DFT (PBEsol) gives CdZnTe2 (P-4m2, no. 115) an atomic volume of 30.7 Å³ per atom.
PW91 predicts that B1 YN has an atomic volume of 14.7 Å³ per atom. Measurements on it find a volume of 14.50 Å³/atom (diffraction).
PET-OMat-S+D3(BJ) (machine-learned potential) gives W2SSe3 (P-3m1, no. 164) (at 1 GPa) an atomic volume of 19.0 Å³ per atom.
vdW-DF-C09 predicts that WMoO6 (Amm2) (+1.5% biaxial strain in the (001) plane) has an atomic volume of 12.3 Å³ per atom.
CHGNet 0.3.0+D3(BJ) (machine-learned potential) predicts that KNbO3 (P4mm) (+1.6% uniaxial strain along [100]) has an atomic volume of 13.4 Å³ per atom. In the lab, unstrained KNbO3 (P4mm) shows a volume of 12.98 Å³/atom (diffraction).
DFT-LDA gives MgO (P42/mnm, no. 136) an atomic volume of 12.0 Å³ per atom. Measurements on MgO (Fm-3m) find a volume of 9.34 Å³/atom (diffraction).
rev-vdW-DF2 gives GeSc2Te4 (I-4m2, no. 119) an atomic volume of 29.2 Å³ per atom.
PET-OMat-S (machine-learned potential) predicts that InNbO4 (Cmmm, no. 65) (+1.2% biaxial strain in the (010) plane) has an atomic volume of 13.2 Å³ per atom. In experiments on unstrained InNbO4 (P2/c), the volume is 11.96 Å³/atom (diffraction).
PET-OMat-S (machine-learned potential) gives Ce2GaSb4As (I4mm, no. 107) (-1.2% biaxial strain in the (001) plane) an atomic volume of 24.7 Å³ per atom.
PET-OMAD-S (machine-learned potential) predicts that Bi2TiAlO6 (P4/mmm, no. 123) (at 6 GPa) has an atomic volume of 11.0 Å³ per atom.
DFT (PBEsol) predicts that Ca2OF2 (Cmmm, no. 65) (at 1.5 GPa) has an atomic volume of 13.9 Å³ per atom.
PBE+U predicts that GdRe2B2 (Fddd) has an atomic volume of 15.2 Å³ per atom.
PET-OMat-S (machine-learned potential) predicts that CoNi3O4 (P2/m) has an atomic volume of 9.5 Å³ per atom.
PET-MAD-S 1.6 (machine-learned potential) gives ScGa3O6 (Cm, no. 8) an atomic volume of 11.1 Å³ per atom.
SevenNet-l3i5 (machine-learned potential) predicts that V2InC (P63/mmc, no. 194) (-3% biaxial strain in the (0001) plane) has an atomic volume of 13.0 Å³ per atom.
MACE-MPA-0 (machine-learned potential) gives HfZrGeSiO8 (I-4, no. 82) an atomic volume of 10.4 Å³ per atom.
DFT (PBEsol) gives antiperovskite La3InN (Pm-3m) an atomic volume of 26.0 Å³ per atom. In experiments on it, the volume is 26.96 Å³/atom (diffraction).
SevenNet-0 (machine-learned potential) predicts that KLiNb2Se4 (P-3m1) (+2% uniaxial strain along [11-20]) has an atomic volume of 21.0 Å³ per atom.
PET-OMat-S (machine-learned potential) gives CsYHgSe3 (Cmcm) an atomic volume of 32.9 Å³ per atom. As measured, it has a volume of 30.65 Å³/atom (153 K, diffraction).
DFT (r2SCAN) gives TaN (I41md, no. 109) (+2% biaxial strain in the (001) plane) an atomic volume of 11.2 Å³ per atom. Measurements on unstrained TaN (P6/mmm) find a volume of 11.28 Å³/atom (diffraction).
SevenNet-l3i5 (machine-learned potential) predicts that Ni6GaSi (P4/mmm, no. 123) (-1% uniaxial strain along [110]) has an atomic volume of 11.0 Å³ per atom.
DFT (PBE) gives PbTiO3 (P4mm, no. 99) (remark: doubtful: it relaxed to a cell whose proportions differ from the given one's by over 8%) an atomic volume of 13.9 Å³ per atom. Measurements on it find a volume of 12.63 Å³/atom (diffraction).
revPBE+D3(BJ) predicts that Cs3Bi (Fm-3m, no. 225) has an atomic volume of 53.1 Å³ per atom.
PBE+D3(BJ) predicts that Li2TeO3 (Cmm2, no. 35) has an atomic volume of 13.7 Å³ per atom. When Li2TeO3 (C2/m) is measured, the volume is 27.53 Å³/atom (diffraction).